Calculated properties

compound & symmetry & system & functional & remark & result & experimental value \\
\hline
rhombohedral MoN$_2$Zr & R$\bar{3}$m & - & MS2 & - & average DOS within approximately ±0.2 eV of the Fermi level 0.538 states/eV per atom; mean magnitude of the group velocity on the Fermi surface 4.680 10⁵ m/s & - \\
tetragonal Co$_3$Fe$_2$Pt$_3$ & P4mm & - & DFT (LDA) & - & magnetization M 1.4 μ_B/atom & - \\
CdZnSn2O6 & R3 & +1.5% biaxial strain in the (10-10) plane, other dimensions held & DFT (LDA) & - & mean distance to the closest neighbouring atom 2.061 angstrom; shortest O–neighbor distance in the first coordination shell 2.038 angstrom; d$_{max}$ from O to its first coordination shell 2.318 angstrom & - \\
hexagonal CdCu$_2$GeNi$_2$ & P$\bar{6}$m2 & - & PET-OMat-S (machine-learned potential) & - & modulus of rigidity (Hill average) 24.26 GPa; Hill-averaged Young's modulus 68.57 GPa; C11 187.5 GPa; C12 142.7 GPa; C13 70.90 GPa; C33 243.9 GPa & - \\
trigonal Ga$_2$N$_3$Y & P$\bar{3}$m1 & - & r²SCAN+rVV10 & - & bulk modulus K 204 GPa & - \\
cubic Pb$_2$S$_6$ScTa & Fm$\bar{3}$m & - & DFT-PBEsol & - & volume 23 Å³/atom & - \\
rhombohedral GeMg$_2$O$_6$Si & R3 & +1% biaxial strain parallel to (0001) & DFT-PBE & - & calculated band gap E$_g$ 4.4 eV & - \\
ferroelectric lithium metatantalate & - & - & RPBE & - & volume 11 Å³/atom & volume 10.56 Å³/atom (diffraction) \\
cubic GeSi$_7$ & P$\bar{4}$3m & +1% strain applied along the [111] axis & DFT-PBE & without LO-TO splitting & highest phonon wavenumber at q = 0 (without LO–TO splitting) 489 cm⁻¹ & - \\
monoclinic Ba$_2$LaNbO$_6$ & C2/m & - & PET-OMAD-S (machine-learned potential) & without LO-TO splitting & highest phonon wavenumber at q = 0 (without LO–TO splitting) 725 cm⁻¹ & - \\
hexagonal close-packed technetium & - & +2.4% strain applied along the [1$\bar{1}$00] axis & DFT-PBEsol & - & a 2.766 angstrom; lattice constant c 4.332 angstrom; D$_{calc}$ 11.52 g/cc; mean distance to the closest neighbouring atom 2.677 angstrom; shortest Tc–neighbor distance in the first coordination shell 2.677 angstrom; d$_{max}$ from Tc to its first coordination shell 2.766 angstrom & unstrained Tc (P63/mmc): density 11.5 g/cm³ (at STP); unstrained Tc (hcp, P63/mmc): a = 2.735, c = 4.388 Å \\
tetragonal Cd$_2$In & I4/mmm & - & DFT-PBEsol & - & volume 23 Å³/atom & - \\